cubic PbTiO3 (space group Pm-3m) was studied in DFT-PBE, where its computed minimum direct band gap equals 1.491 eV.
Within DFT-PBEsol, orthorhombic SnSi2O6 (space group C222) (uniaxial strain ∥ [010]: +3%) is found to have a computed minimum direct band gap of 3.247 eV.
tetragonal ordered In0.25Ga0.25Al0.5N (space group P-42m) was studied in HSE06@PBE, where its computed minimum direct band gap equals 3.259 eV.
Within HSE06@PBE, an atomically thin sheet of InSbSe3 is found to have a computed minimum direct band gap of 1.712 eV.
Experimentally, Ga0.25Al0.75N (alloy, wurtzite, P63mc) has a band gap of 5.25 eV (film, 300 K, deep-UV photoluminescence). Within DFT (r2SCAN), monoclinic ordered Ga0.25Al0.75N (space group Cm) (under biaxial strain of -0.5% in the (001) plane) is found to have a computed minimum direct band gap of 4.139 eV.
BaCaTi2O6 (space group P4/mmm) was studied in B3LYP, where its computed minimum direct band gap equals 3.808 eV.
Within r²SCAN+D3(BJ), rhombohedral ordered Cd0.2Mg0.8Se0.2Te0.8 (space group R-3m) is found to have a computed minimum direct band gap of 0.950 eV.
In experiments on Mg2SiO4 (forsterite, olivine, Pnma), the band gap is 8.8 eV (approximate). Within PBE0, ringwoodite (Mg2SiO4) is found to have a computed minimum direct band gap of 7.407 eV.
In experiments on SiO2 (P42/mnm), the optical gap is 8.75 eV (single crystal, 290 K, optical absorption threshold). quartz (SiO2) (space group P3221) was studied in DFT (LDA), where its computed minimum direct band gap equals 7.310 eV.
orthorhombic ordered Ta0.25Nb0.75N (space group Pmm2) (uniaxial strain ∥ [010]: +1.5%) was studied in SCAN, where its computed minimum direct band gap equals 0.733 eV.
Within PBEsol0, Ga4TeSeS2 (space group P3m1) (-3.6% biaxial strain in the (0001) plane, other dimensions held) is found to have a computed minimum direct band gap of 1.650 eV.
A sheet of Zr2SnPtS8 was studied in hybrid DFT (HSE06), where its computed minimum direct band gap equals 1.742 eV.
Within PBE+D3(BJ), trigonal ordered Cd0.5Zn0.5S0.75Se0.25 (space group P3m1) (uniaxial strain ∥ [1-100]: +3.6%) is found to have a computed minimum direct band gap of 0.802 eV.
Within PBEsol0, scheelite NaReO4 (with the lattice vectors of AgReO4) is found to have a computed minimum direct band gap of 5.981 eV.
Within GW (G₀W₀@PBEsol), MgZnTe2 (space group P-4m2) (+2.4% biaxial strain in the (110) plane) is found to have a computed minimum direct band gap of 2.199 eV.
Within HSE06@PBE, GeSiO4 (space group Cmmm) (+0.8% uniaxial strain along [100]) is found to have a computed minimum direct band gap of 4.997 eV.
An atomically thin sheet of WTe2 (in-plane ε_xx = ε_yy = +1%) was studied in DFT (LDA), where its computed minimum direct band gap equals 1.089 eV.
rhombohedral ordered Rb0.5Li0.5NbO3 (space group R32) was studied in HSE06@PBE, where its computed minimum direct band gap equals 3.631 eV.
trigonal ZrPCl (space group P3m1) (under biaxial strain of -0.8% in the (0001) plane) was studied in DFT (LDA), where its computed minimum direct band gap equals 1.760 eV.
Within DFT (r2SCAN), cubic TiPtSi (space group F-43m) is found to have a computed minimum direct band gap of 2.055 eV.
cubic VCoSi (space group F-43m) (-3% (001) biaxial strain, out-of-plane dimension fixed) was studied in GW (G₀W₀@PBEsol), where its computed minimum direct band gap equals 1.625 eV.
Within revPBE, trigonal PbSb2O6 (space group P-31m) is found to have a computed minimum direct band gap of 2.491 eV.
Within DFT-PBEsol, tetragonal Pb2TiSnO6 (space group P4/mmm) (external pressure of 15 GPa) is found to have a computed minimum direct band gap of 1.577 eV.
Within DFT-PBEsol, orthorhombic Na2FBr (space group Pmmn) (under biaxial strain of -0.8% in the (100) plane) is found to have a computed minimum direct band gap of 3.227 eV.
Experimentally, ScN (Fm-3m) has a smallest direct gap of 2.1 eV (rock-salt). rock-salt ScN (space group Fm-3m) was studied in HSEsol, where its computed minimum direct band gap equals 1.944 eV.
orthorhombic ordered Hf0.75Ti0.25O2 (space group Immm) was studied in DFT-PBEsol, where its computed minimum direct band gap equals 2.591 eV.
orthorhombic ordered Sn0.25Si0.75O2 (space group Cmmm) was studied in LAK, where its computed minimum direct band gap equals 4.476 eV.
Within DFT-PBE, orthorhombic ScLuAl2O6 (space group Pmma) (external pressure of 6 GPa) is found to have a computed minimum direct band gap of 3.791 eV.
Within hybrid DFT (HSE06), cubic ZrS2 (space group Fm-3m) is found to have a computed minimum direct band gap of 0.659 eV.
Within HSE06@PBE, KLiNb2O6 (space group C2) (+2.4% biaxial strain in the (001) plane) is found to have a computed minimum direct band gap of 5.420 eV.
Within WC, monoclinic TiGe2O6 (space group C2) is found to have a computed minimum direct band gap of 4.003 eV.
trigonal La2YLuO6 (space group P3m1) was studied in B3LYP, where its computed minimum direct band gap equals 6.189 eV.